DFT results

La₆NiGe₂S₁₄ (space group P3) by DFT (r2SCAN) → formation energy from the elements -1.84 eV atom⁻¹
AgHg2InS4 (space group I-42m) by r²SCAN+rVV10 → formation energy from the elements -0.38 eV atom⁻¹
Ba₅Au₂O₈ (space group I4/mmm) by DFT (r2SCAN) → formation energy from the elements -2.12 eV atom⁻¹
Ag₂HgSiSe₄ (space group I-42m) by r²SCAN+rVV10 → formation energy from the elements -0.29 eV atom⁻¹
FrLuMo₂O₈ (space group P-3m1) by r²SCAN+U → formation energy from the elements -2.51 eV atom⁻¹
CeO (space group Fm-3m) by DFT (r2SCAN) → formation energy from the elements -3.08 eV atom⁻¹
Sc₆SiSe₅ (space group C2/m) by DFT (r2SCAN) → formation energy from the elements -1.70 eV atom⁻¹
Mg₃Fe₄V₆O₂₄ (space group P-1) by r²SCAN+U → formation energy from the elements -2.32 eV atom⁻¹
SrHCl (space group P4/nmm) by DFT (r2SCAN) → formation energy from the elements -1.82 eV atom⁻¹
Ca₃Al₃N₅ (space group P-1) by DFT (r2SCAN) → formation energy from the elements -1.40 eV atom⁻¹
Li2MnBr4 (space group Cmmm) by r²SCAN+U → formation energy from the elements -1.54 eV atom⁻¹
LaCu₇O₁₂ (space group Im-3) by DFT (r2SCAN) → formation energy from the elements -1.04 eV atom⁻¹
orthorhombic GdF₃ by DFT (r2SCAN) → formation energy from the elements -4.41 eV atom⁻¹ [observed: formation enthalpy = -1699 kJ/mol, or -4.402 eV/atom (298.15 K, calorimetry)]
RbBS₃ (space group P2₁/c) by DFT (r2SCAN) → formation energy from the elements -0.84 eV atom⁻¹
SrIr₂O₆ (space group P-31m) by DFT (r2SCAN) → formation energy from the elements -1.40 eV atom⁻¹
La₆Ni₆P₁₇ (space group I-43m) by DFT (r2SCAN) → formation energy from the elements -1.04 eV atom⁻¹